First-principles data

Formula & Symmetry & Case & Functional & Remark & Volume [Å³/atom] & experiment \\
\hline
GeSi3 & R3m & +2% biaxial strain in the (0001) plane & r²SCAN & - & 21 & - \\
C3Ge2Pb3Sn2 & R3m, #160 & - & AM05 & - & 22 & - \\
FePt2Re & Pmmm, #47 & - & GGA-PBE & not the ground state & 14 & - \\
WMoO6 & P4mm & -0.8% biaxial strain in the (001) plane & PET-OMat-S (machine-learned potential) & - & 14 & - \\
Ag3In4 & I4/mmm & +3% biaxial strain in the (001) plane & LDA & - & 20 & - \\
W2CO & P-6m2 & at 15 GPa & PET-MAD-S 1.6 (machine-learned potential) & - & 10 & - \\
LiPtIn2 & Fm-3m & - & PET-OMAD-S (machine-learned potential) & - & 17 & - \\
body-centered tetragonal In & - & - & optB88-vdW & - & 28 & volume = 25.49 Å³/atom (diffraction) \\
InGaN2 & P3m1 & -0.75% biaxial strain in the (0001) plane & r²SCAN & - & 13 & - \\
Al3GaN6Sc2 & Cm, #8 & - & PET-OMAD-S (machine-learned potential) & - & 10 & - \\
PtNiGeSi & P21 & - & LDA & - & 14 & - \\
ZnO & P42/mnm & - & PBE+D3(BJ) & - & 13 & ZnO (P63mc): volume = 11.90 Å³/atom (298 K, diffraction) \\
O8TaTiV2 & Cm, #8 & - & GGA-PBEsol & - & 12 & - \\
Pt2Mo-type Ni2V & - & -0.75% biaxial strain in the (010) plane & PET-OMAD-S (machine-learned potential) & - & 11 & unstrained Ni2V (Immm): volume = 11.57 Å³/atom (diffraction) \\
Cd2OTe & P3m1 & at 4 GPa & GGA-PBE & - & 24 & - \\
Al2BGaP4 & Pm, #6 & -1% biaxial strain in the (001) plane & GGA-PBE & - & 18 & - \\
Be3CaO4 & P-62c, #190 & - & revPBE & - & 10 & - \\
CDy2F2 & P-3m1, #164 & - & GGA-PBEsol & - & 15 & - \\
BaO6SrTi2 & I4mm, #107 & -1% uniaxial strain along [100] & rigid-ion Morse (force field) & - & 12 & - \\
Bi3Sb5 & R3m, #160 & -1.5% biaxial strain in the (0001) plane & MACE-MPA-0+D3(BJ) (machine-learned potential) & - & 32 & - \\
Sc3V3Bi2 & Amm2 & at 0.5 GPa & PET-OMat-S (machine-learned potential) & - & 20 & - \\
NaLi2F3 & P21/m & - & SevenNet-l3i5 (machine-learned potential) & - & 10 & - \\
IrNi3Si4 & Pm, #6 & -1.5% biaxial strain in the (010) plane & GFN1-xTB (tight binding) & doubtful: it relaxed to a cell whose proportions differ from the given one's by over 8% & 14 & - \\
Pb6S7Sn & R-3m, #166 & at 4.5 GPa & GGA-PBE & - & 25 & - \\